{"formula": "Sc2LiAgS4", "sg": "Ima2", "xc": "r2SCAN", "formation energy per atom [eV/atom]": -1.68}
{"formula": "TiZnPb2", "sg": "P4/mmm", "xc": "r2SCAN", "D(E) averaged from about 0.2 eV below to about 0.2 eV above E_F [states/eV per atom]": 0.592, "VRH shear modulus G [GPa]": 17.69, "Young's modulus (Voigt–Reuss–Hill average) [GPa]": 48.93, "C11 [GPa]": 100.7, "C12 [GPa]": 47.26, "C13 [GPa]": 53.09}
{"formula": "Ge5SiC4", "sg": "Imm2", "xc": "r2SCAN", "D(E) averaged from about 0.2 eV below to about 0.2 eV above E_F [states/eV per atom]": 0.221}
{"formula": "C26H12S8", "sg": "P-1", "xc": "TM", "remark": "doubtful", "hole effective mass (harmonic mean over directions) [m_0]": 1.258}
{"formula": "Sn2SSe3", "sg": "P-1", "xc": "rev-vdW-DF2", "formation energy per atom [eV/atom]": -0.37}
{"formula": "YTaN2O", "sg": "P4mm", "observed": "YTaN2O (alloy, Pnma): band gap = 2.1 eV (diffuse reflectance)", "xc": "LDA", "remark": "doubtful: it relaxed to a cell whose proportions differ from the given one's by over 8%", "theoretical energy band gap [eV]": 0.78}
{"formula": "Hf2Sn", "sg": "I4/mmm", "case": "+3% biaxial strain parallel to (001)", "xc": "r2SCAN", "average volume per atom [Å³ per atom]": 22.5}
{"formula": "Y4GeBiSe2", "sg": "Imma", "case": "under 0.5 GPa", "xc": "PET-OMat-S (machine-learned potential)", "average volume per atom [Å³ per atom]": 26.4}